DFT results

Within DFT-PBEsol, AlCoFe2 [P4/mmm, No. 123] is found to have a magnetization M of 1.36 Bohr magnetons per atom.

GaO8P2Sc [P-4, No. 81] was studied in DFT-PBE (remark: doubtful: it includes the strain energy of another functional's geometry), where its ΔH_mix relative to ScPO4 (I-4) and GaPO4 (I-4) equals 13.10 meV/atom.

Within HSE06@PBE, the (010) surface plane of orthorhombic cadmium stannate (film thickness 5.0 Å) is found to have an ionization potential (IP) of 6.91 eV.

Within DFT-PBE, the (11-20) surface plane of Cd2MgTe3 [P3m1, No. 156] (film thickness 9.3 Å) is found to have an ionization potential (IP) of 5.49 eV.

Within PET-MAD-S 1.6 (machine-learned potential), SSnTe [F-43m, No. 216] is found to have an atomic volume of 29.1 Å³/atom.

C2Ge2Si [Cm, No. 8] was studied in GFN1-xTB (tight binding), where its atomic volume equals 14.7 Å³/atom.

A slab model of the (10-10) surface of zirconium nitride (roughly 8 Å in thickness, outermost Zr sites occupied by Ta) was studied in rev-vdW-DF2, where its density of states within about 0.2 eV of the Fermi energy equals 0.302 states/eV per atom.

The (010) surface plane of NiPt5Si3 [Amm2, No. 38] (film thickness 22.5 Å) was studied in PET-OMat-S (machine-learned potential), where its specific surface energy equals 1.37 J/m².

Si substituting for Sb in In3As2Sb [P3m1] (1 in 4) was studied in DFT (r2SCAN), where its cell length a equals 4.378 Å, its c-axis lattice parameter equals 10.83 Å, its average distance from the impurity site to the 4 nearest atoms equals 2.579 Å and its relative change in volume per atom equals -2.456 %.

Within MACE-MPA-0 (machine-learned potential), the (001) surface plane of B1 tantalum carbide (film thickness 6.7 Å) is found to have a specific surface energy of 1.99 J/m². Measurements on TaC (phase not stated) find a mean surface energy of 1.29 J/m² (1373 K).

Within DFT-PBEsol, the (001) surface plane of CHfN2Nb2 [Immm, No. 71] (film thickness 18.8 Å) is found to have a density of states within about 0.2 eV of the Fermi energy of 0.421 states/eV per atom.

A neutral Si vacancy (site 2 of 2) in HfZrSi2O8 [I-4m2] (36-atom cell) was studied in DFT-PBE, where its average outward breathing displacement of the defect's nearest neighbours equals 0.076 Å and its greatest distance moved by any host atom equals 0.102 Å.

Ag6NbO8V [C2, No. 5] was studied in DFT-PBE (remark: doubtful: it includes the strain energy of another functional's geometry), where its enthalpy of formation equals -1.15 eV/atom.

TiFeB2 [Pmn21] was studied in PET-OMat-S (machine-learned potential) (remark: not the ground state; without LO-TO splitting), where its highest optical phonon frequency at Γ equals 803 1/cm.

Within LAK, quartz (silica) [P3_221, No. 154] is found to have a calculated lowest direct bandgap of 6.677 eV. When SiO2 (P42/mnm) is measured, the optical gap is 8.75 eV (single crystal, 290 K, optical absorption threshold).

A B dopant on a C site (site 4 of 4) in ordered Ge0.5SiSn0.5C [P3m1, No. 156] (on 1 of 12 sublattice sites) was studied in DFT (r2SCAN), where its cell length a equals 3.495 Å, its c-axis lattice parameter equals 17.75 Å, its mean dopant–nearest-neighbour distance equals 1.945 Å and its relative change in volume per atom equals 0.470 %.